First-principles data

In experiments on FePt (P4/mmm) at ambient pressure, the volume is 13.80 Å³/atom (diffraction). PET-OMat-S (machine-learned potential) predicts that L10 iron platinum (under 1.5 GPa) has a volume of 13.9 Å³ per atom.
r2SCAN+D3(BJ) predicts that monoclinic BaNaAgSnSe4 [C2] (under 1 GPa) has a volume of 27.7 Å³ per atom.
PET-OMat-S (machine-learned potential) gives trigonal Nb3CS2 [P-3m1] (under 9 GPa) a volume of 14.1 Å³ per atom.
PET-MAD-S 1.6 (machine-learned potential) gives tetragonal SnGe [I-4m2] (+2.4% biaxial strain parallel to (001)) a volume of 29.8 Å³ per atom.
MACE-MPA-0 (machine-learned potential) gives orthorhombic Sc2HfO5 [Cmc21] (-3.6% axial strain in the [100] direction) a volume of 13.5 Å³ per atom.
DFT-PBEsol predicts that rhombohedral Ni3Cu3Sn2 [R-3m] (under 20 GPa) has a volume of 12.0 Å³ per atom.
DFT-PBEsol predicts that BaAu2PAs [I4mm] has a volume of 21.7 Å³ per atom.
Measurements on unstrained Li2AuSb (F-43m) find a volume of 16.71 Å³/atom (diffraction). DFT (r2SCAN) gives cubic Li2AuSb [F-43m] (+2.4% axial strain in the [111] direction) a volume of 17.8 Å³ per atom.
MACE-MPA-0 (machine-learned potential) predicts that orthorhombic Al3O4 [Imma] (remark: doubtful: it relaxed to a cell whose proportions differ from the given one's by over 8%) has a volume of 9.6 Å³ per atom.
DFT-PBE gives rhombohedral YSc2In2N5 [R-3m] (-1% biaxial strain parallel to (0001)) a volume of 12.6 Å³ per atom.
PET-OMAD-S+D3(BJ) (machine-learned potential) gives monoclinic SnSSe [C2/m] (-1% axial strain in the [010] direction) a volume of 22.4 Å³ per atom.
DFT (LDA) gives AgCuO [Cmme] (remark: doubtful: it relaxed to a cell whose proportions differ from the given one's by over 8%) a volume of 14.2 Å³ per atom.
DFT-PBEsol gives tetragonal TaNbIr2 [P4/mmm] (+1.6% biaxial strain parallel to (001)) a volume of 15.9 Å³ per atom.
r2SCAN+rVV10 gives Sc2Se3 [R-3m] a volume of 24.2 Å³ per atom.
MACE-MPA-0 (machine-learned potential) predicts that Mo5Ag [P2/m] (+1% uniaxial strain along [001]) has a volume of 16.1 Å³ per atom.
vdW-DF predicts that trigonal W2SSe3 [P3m1] has a volume of 22.2 Å³ per atom.